First-principles data

LuOs2 in Fd-3m was studied in GGA-PBE, where its energy of formation equals -0.3 eV per atom.
As measured, BaMgSi (P4/nmm) has a volume of 27.88 Å³/atom (diffraction). BaMgSi in P-62m was studied in r2SCAN meta-GGA, where its volume equals 29 Å³ per atom.
LaMnRhSi2 in I-4m2 was studied in r2SCAN meta-GGA, where its largest atomic moment equals 3.39 μB, its magnetisation equals 0.00 T, its size of the spin polarisation at Fermi level equals 0.0 % and its lead of parallel spins over the best other order equals -64 meV per magnetic atom.
V4Co2Ni3Si3 in Amm2 was studied in r2SCAN meta-GGA, where its theoretical band gap equals 0.0 eV.